r2SCAN+rVV10 run on ScMoSbO6 (P-6m2) finished: ρ_calc = 4.08 g/cm3, signed distance to the hull of all other phases (positive above) = 274 meV/atom, cohesive energy = 5.54 eV atom⁻¹, electronic density of states at the Fermi level N(EF) = 0.00 per eV per atom
r2SCAN run on Fe2Ni2Ir (Pmmn) finished: ρ_calc = 11.65 g/cm3, signed distance to the hull of all other phases (positive above) = 71 meV/atom, cohesive energy = 5.24 eV atom⁻¹, electronic density of states at the Fermi level N(EF) = 0.67 per eV per atom
PBEsol+DMFT at 600 K with a fixed double counting run on V2PtSnSb2 (Cmcm), double counting: fixed, bands: pbesol, kelvin: 600 finished: magnetic-ion contribution to the states at the poorer edge of the DMFT gap (0 if there is no gap or a wide band sets it) = 0.00 %
r2SCAN run on HfCuSi(001) surface (Pnma) finished: surface formation energy = 2.07 J m-2
r2SCAN run on Ti5Fe4Ru (P4/m) finished: shear modulus = 115 GPa, Young's modulus (Y) = 291 GPa
PBEsol run on NiPd3Cu2 (P4/mmm) (remark: the magnetic order is undecided) finished: magnetization M = 0.20 μB per atom
r2SCAN+rVV10 run on YInHfTe5 (I4mm) finished: volume = 29.1 Å³ per atom
r2SCAN run on Au2Si3Bi (Cmcm), no spin finished: ΔHf = 0.04 eV atom⁻¹
r2SCAN+U run on CrO (P4_2/mmc) finished: ΔHf = -1.90 eV atom⁻¹
r2SCAN+rVV10 run on Li4Pm2TlIn (P4/mmm) finished: ρ_calc = 6.41 g/cm3, signed distance to the hull of all other phases (positive above) = 0 meV/atom, electronic density of states at the Fermi level N(EF) = 0.19 per eV per atom
r2SCAN run on GeNbO4 (Cc) finished: volume = 11.8 Å³ per atom
r2SCAN run on MgCo4Ni8Zn3 (Pm-3m) finished: volume = 11.5 Å³ per atom
HSE06 run on ZnV3O4 (Pm-3m) finished: calculated Eg = 0.92 eV
r2SCAN+rVV10 run on NiAs-type MgTe (P6_3/mmc) finished: ΔHf = -0.72 eV atom⁻¹ [observed: MgTe (phase not stated): formation enthalpy -50 kcal/mol (298 K)]
r2SCAN+rVV10 run on CaB2C2 (Cmce) finished: volume = 11.2 Å³ per atom
r2SCAN run on Y2Sc3Ni3 (C2/m) finished: ΔHf = -0.27 eV atom⁻¹
r2SCAN run on ZrB8 (R-3m) finished: ρ_calc = 4.03 g/cm3, signed distance to the hull of all other phases (positive above) = 166 meV/atom, cohesive energy = 6.32 eV atom⁻¹, electronic density of states at the Fermi level N(EF) = 0.20 per eV per atom
HSE06 with spin-orbit coupling run on TiGeO3 (R-3) finished: HSE06 direct–fundamental gap difference including SOC = 0.46 eV, Eg(HSE06) − Eg(HSE06+SOC) = 0.00 eV
r2SCAN run on K8Ag2MoS8(100) surface (P2/c) finished: E_vac − E_VBM = 3.60 eV
r2SCAN run on Rb4Ti2NH2OF15 (P1) finished: ΔHf = -2.86 eV atom⁻¹
r2SCAN run on Ti2Fe3Sb (P-3m1) finished: shear modulus = 58 GPa, Young's modulus (Y) = 145 GPa
r2SCAN run on Hf4VC3P2 (P-3m1) finished: ΔHf = -1.11 eV atom⁻¹
r2SCAN+rVV10 run on Ti5CO5 (C2/m) finished: magnetization M = 0.00 μB per atom
r2SCAN+U run on Ni2WO5 (P-1) finished: largest atom-resolved magnetic moment = 1.70 μ_B, saturation magnetization = 0.26 T, energy by which FM order is favored over the best competing order = -28 meV per magnetic atom
r2SCAN run on MgMn2AlGe2 (P4/nmm) finished: volume = 16.4 Å³ per atom
r2SCAN run on CsK2LiGe2Si2(101) surface (P2_12_12_1) (remark: perhaps lowered by a distortion) finished: surface formation energy = 0.31 J m-2
r2SCAN run on VPd2 (Immm) finished: volume = 14.4 Å³ per atom [observed: volume 14.18 Å³/atom (diffraction)]
r2SCAN+U run on CrRuO4 (C2/m) finished: volume = 10.1 Å³ per atom
r2SCAN run on CoAl2 (P21/c) (remark: the magnetic order is undecided) finished: magnetization M = 0.08 μB per atom
r2SCAN+rVV10 run on FeScGeSe5 (R3m) (remark: the magnetic order is undecided) finished: magnetization M = 0.00 μB per atom
r2SCAN+U+rVV10 run on V2WO7 (P21/c) finished: ΔHf = -2.31 eV atom⁻¹
r2SCAN run on Ce6Fe2Ga (Immm) finished: magnetization M = 0.00 μB per atom